Relaxed structures from a DFT study of Ba on Bi's site in SrBi2Ta2O9 (Cmc21)

They can include metastable forms and reference structures, such as a clean host or a free molecule. Learned potentials proposed many of the starting structures, and made any amorphous part.

A periodic cell (BaBi15O72Sr8Ta16, charge +2, net moment 1 μB), relaxed in DD-RSH-CAM with forces of up to 0.15 eV/Å left:
112
Lattice="0 0 -11.1166 0 11.1055 -5.5583 12.5713 -2.7764 0" pbc="T T T"
O 10.474 8.374 -15.475
O 1.678 8.342 -15.422
O 6.232 8.386 -15.067
O 8.662 4.565 -14.177
O 12.531 3.953 -14.099
O 3.888 7.206 -14.093
Ta 10.493 4.18 -14.003
Ta 2.046 6.964 -13.981
Sr 12.563 6.963 -13.995
Bi 7.514 6.864 -13.581
Bi 4.976 4.261 -13.507
Bi 5.069 9.555 -13.48
O 10.472 2.728 -12.705
O 1.652 2.751 -12.652
O 1.961 5.534 -12.702
O 10.531 8.301 -12.705
O 10.846 5.523 -12.64
O 1.672 8.323 -12.643
O 6.177 2.673 -12.377
O 6.387 5.458 -12.419
O 6.272 8.196 -12.342
O 3.874 3.907 -11.522
O 8.701 0.863 -11.362
O 12.547 1.612 -11.278
O 8.656 6.669 -11.332
O 12.541 7.17 -11.267
O 3.912 9.36 -11.314
Sr 0.014 1.377 -11.199
Ta 10.515 1.384 -11.211
Ta 2.06 4.16 -11.242
Sr 12.555 4.154 -11.223
Ta 10.579 6.977 -11.225
Ta 2.112 9.703 -11.214
O 6.377 2.87 -11.123
Ba 4.391 1.092 -10.997
Bi 7.876 4.779 -10.741
Bi 5.048 7.109 -10.664
Bi 7.547 -1.177 -10.606
O 2.099 0.028 -9.9
O 10.896 0.031 -9.861
O 1.761 2.781 -9.897
O 10.469 2.81 -9.92
O 2.044 5.586 -9.917
O 10.832 5.581 -9.89
O 1.664 8.354 -9.875
O 10.494 8.39 -9.92
O 6.407 5.738 -9.629
O 6.224 8.492 -9.575
O 6.294 -0.007 -9.431
O 8.668 4.588 -8.582
O 3.897 7.304 -8.598
O 12.561 -1.612 -8.549
O 8.687 -0.966 -8.49
O 12.544 3.966 -8.544
Sr 0.005 4.195 -8.467
Ta 2.058 6.954 -8.473
Ta 10.543 -1.355 -8.443
Ta 2.075 1.409 -8.393
O 3.875 1.751 -8.438
Ta 10.509 4.178 -8.427
Sr 12.569 6.941 -8.441
Bi 7.58 1.051 -7.868
Bi 5.024 9.424 -7.912
Bi 7.526 6.688 -7.774
Bi 4.952 3.898 -7.681
O 2.024 5.539 -7.15
O 2.004 -0.033 -7.1
O 10.936 -0.019 -7.084
O 10.512 2.739 -7.145
O 1.633 2.771 -7.085
O 10.88 5.53 -7.084
O 1.685 8.314 -7.099
O 10.513 8.285 -7.146
O 6.223 2.537 -6.762
O 6.169 8.102 -6.759
O 6.353 -0.227 -6.731
O 6.273 5.366 -6.714
O 3.883 3.876 -5.881
O 8.679 0.96 -5.848
O 8.653 6.557 -5.766
O 3.883 9.426 -5.777
Sr 0.017 1.381 -5.655
Ta 10.492 1.366 -5.667
Ta 1.992 4.189 -5.664
Sr 12.539 4.158 -5.656
O 0.006 4.412 -5.728
O 12.565 7.176 -5.73
Ta 2.015 9.67 -5.661
Ta 10.483 6.934 -5.647
Bi 7.534 -1.299 -5.167
Bi 4.991 7.107 -5.1
Bi 5.083 1.533 -4.98
Bi 7.555 4.302 -5.022
O 10.47 2.807 -4.373
O 2.043 5.586 -4.353
O 2.063 0.023 -4.327
O 10.893 0.037 -4.313
O 1.724 2.806 -4.317
O 10.885 5.591 -4.312
O 6.413 0.129 -4.027
O 6.309 5.715 -3.994
O 6.18 2.999 -3.944
O 12.561 -1.625 -2.981
O 8.692 -0.964 -2.962
Ta 10.573 -1.381 -2.865
Ta 2.082 1.408 -2.891
Sr 12.56 1.425 -2.872
O 3.915 1.733 -2.909
Bi 7.75 0.885 -2.359
O 2.075 0.022 -1.524
O 10.923 -0.026 -1.536
O 6.384 -0.264 -1.261
